Computed values

[evGW0@r2SCAN] BeO (beryllium oxide) in P42/mnm, no. 136: calculated bandgap = 10.57 eV; vs measured: BeO (P63mc): band gap = 10.6 eV
[r²SCAN] Zn3S2Te in R3m, no. 160: calculated minimum vertical band gap = 0.832 eV
[BLYP] Al5P3NSb in R3m, no. 160: N(E) within ~0.2 eV of E_F = 0.081 states/eV per atom
[PBEsol] vacancy-ordered double perovskite Cs2PtCl6 in Fm-3m (remark: without LO-TO splitting): top zone-centre optical mode = 334 cm⁻¹; vs measured: highest zone-centre phonon = 335 cm⁻¹ (powder, Raman)